Computed values

Formula, Space group, System, Functional, Result, experiment
carobbiite (KF), -, uniaxially strained by +1.5% along [111], PBE+D3(BJ), average volume per atom 19.2 Å³/atom, unstrained KF (Fm-3m): volume 19.11 Å³/atom (diffraction)
Ge2BiSb3Te8, -, "sheet, +2.25% biaxial strain in its plane", revPBE, calculated band gap 0.16 eV, -
ZrTaNb5N7, Cm, -, PBEsol, formation energy -1.32 eV/atom, -
PbHfO3, P4mm, -, HSE06@PBE, calculated E_g^dir 3.693 eV, "PbHfO3 (perovskite, Pbam): band gap 3.4 eV (optical measurement)"
AlN, P6₃/mmc, initialized in the NiAs-type phase, rev-vdW-DF2, G_VRH 181.1 GPa; Hill Young's modulus E_H 435.7 GPa; energy difference ΔE with respect to the zincblende phase 296.7 meV/atom; ν_H 0.203; longitudinal wave speed c_L in a polycrystal 11.07 km s⁻¹, "AlN (P63mc): shear modulus 137 GPa (ceramic, 298 K), Young's modulus 345 GPa (bulk value), Poisson's ratio 0.25 (ceramic, 298 K), longitudinal speed of sound 10400 m/s, or 10.4 km/s (single crystal, thickness extensional mode)"
KMgSb, P4/nmm, -, GW (G0W0@PBE), calculated E_g^dir 1.960 eV, -
ordered Hf₀.₅Zr₀.₅O₂, Pban, -, PBEsol, formation energy -3.55 eV/atom, -
Cs₂AgSbCl₆ double perovskite, Fm3̄m, (001)-plane biaxial strain: +3%, PBE, strain energy E_s 6.747 meV/atom; average in-plane stress (tensile positive) 1.009 GPa, -